Calculated properties

monoclinic GeSi2N4 (Cc) ((001) plane strained biaxially by +2%) was studied in PET-OMAD-S (machine-learned potential), where its V/N equals 10 Å³/atom.
Within MACE-MPA-0 (machine-learned potential), monoclinic CSi3 (C2) is found to have a V/N of 15 Å³/atom.
monoclinic Ag3Cu3AlSn (Pm) ((001) plane strained biaxially by +3.6%) was studied in DFT (r2SCAN), where its V/N equals 16 Å³/atom.
rhombohedral Fe3Co3Si2 (R3m) was studied in PET-OMat-S (machine-learned potential), where its V/N equals 11 Å³/atom.
Within GFN1-xTB (tight binding), Ga6Al2NP7 (Pm) (-1.6% biaxial strain in the (100) plane) is found to have a V/N of 21 Å³/atom.
In experiments on LaTiO3 (Pm-3m), the volume is 12.05 Å³/atom (diffraction). cubic lanthanum titanium trioxide was studied in DFT (PBEsol), where its V/N equals 12 Å³/atom.
hexagonal ordered Mg0.5Zn0.5O (P-6m2) ((10-10) plane strained biaxially by -2.25%) was studied in PBE+U, where its V/N equals 11 Å³/atom.
Within PBEsol+D3(BJ), hexagonal InAlO3 (P63/mmc) (6 GPa) is found to have a V/N of 11 Å³/atom.
tetragonal Ga2AlP2As (I-4m2) was studied in DFT (PBE), where its V/N equals 22 Å³/atom.
cubic cesium hexafluorostannate (Fm-3m) was studied in PET-MAD-S 1.6 (machine-learned potential), where its V/N equals 21 Å³/atom.
Mn2FeCo (P4/mmm) (+2% uniaxial strain along [001]) was studied in DFT (PBEsol), where its V/N equals 11 Å³/atom.
FeMnCdPb (P4mm) was studied in DFT (PBEsol), where its V/N equals 17 Å³/atom.
monoclinic Ti6C5N (C2/m) was studied in DFT (r2SCAN), where its V/N equals 10 Å³/atom.
Within SevenNet-l3i5 (machine-learned potential), rhombohedral titanium orthosilicate (R-3m) (4 GPa) is found to have a V/N of 20 Å³/atom.
Within PBE+D3(BJ), monoclinic ordered Hf0.75Ti0.25S2 (P2/m) is found to have a V/N of 21 Å³/atom.
Within SevenNet-l3i5 (machine-learned potential), trigonal Zr3Fe6Sn2C (P-3m1) is found to have a V/N of 15 Å³/atom.